formula, symmetry, system, theory, remark, average volume per atom [A^3/atom], observed
Co3Ge, P63/mmc, -, PET-OMat-S (machine-learned potential), -, 11, -
GeH2ClI, Pna21, -, rVV10, -, 23, -
Al4CoNiRh2, R-3m, -, GGA-PBEsol, -, 12, -
In6Zr, Fm-3m, -, HSE06 hybrid DFT, -, 25, -
As4Be2PbSn, I-4, at 3 GPa, PET-MAD-S 1.6 (machine-learned potential), -, 22, -
Ti6AlGa2N3, C2/m, C2/m order with 67% unlike pairs, GGA-PBEsol, -, 13, -
AgAuCu3In, P-3m1, P-3m1 atomic arrangement with 0% mixed pairs, r2SCAN+D3(BJ)-ATM+SOC, -, 15, -
α-O2Pb, -, -0.8% strain applied along the [100] axis, BEEF-vdW, -, 15, unstrained O2Pb (Pbcn): volume 13.49 Å³/atom (diffraction)
FeNa2O4, Cmcm, -, PET-OMat-S (machine-learned potential), -, 14, -
Co2Ir9Rh, P4/mmm, -, r2SCAN meta-GGA, -, 14, -
As3B4GaPSb, P1, -, PET-OMat-S (machine-learned potential), -, 16, -
Ba2CuO3, Immm, biaxially strained by +2.4% in the (001) plane, SCAN, -, 17, -
Au2Cu3NiBi2, Amm2, -, GGA-PBEsol, -, 17, -
CuInO, R-3m, -, MACE-MPA-0 (machine-learned potential), doubtful: it relaxed to a cell whose proportions differ from the given one's by over 8%, 18, -
AgMnTe2Tl, F222, at 1.5 GPa, MACE-MPA-0 (machine-learned potential), -, 28, -
Hg3P8Zn, C2/m, biaxially strained by -0.75% in the (100) plane, rVV10, -, 22, -
LaSc2Si4, Immm, -, SG4, -, 19, -
FMg6NSi2, Fm-3m, biaxially strained by +1.6% in the (111) plane, HSE06 hybrid DFT, -, 16, -
Zr2CoNiPb2, P-4m2, -, MACE-MPA-0 (machine-learned potential), -, 20, -
GeSi, Pmma, -, GGA-PBEsol, -, 21, -
Cl3GeRb, Pmn21, -, PET-MAD-S 1.6 (machine-learned potential), -, 30, Cl3GeRb (P21/m): volume 30.86 Å³/atom (diffraction)
HfN4TiV, Cmc21, -, r2SCAN+SOC, -, 10, -
Mo3RuV4, P4/mmm, -, SevenNet-0 (machine-learned potential), -, 14, -
Nb3Cr2, I4/mmm, -, GGA-PBEsol, -, 15, -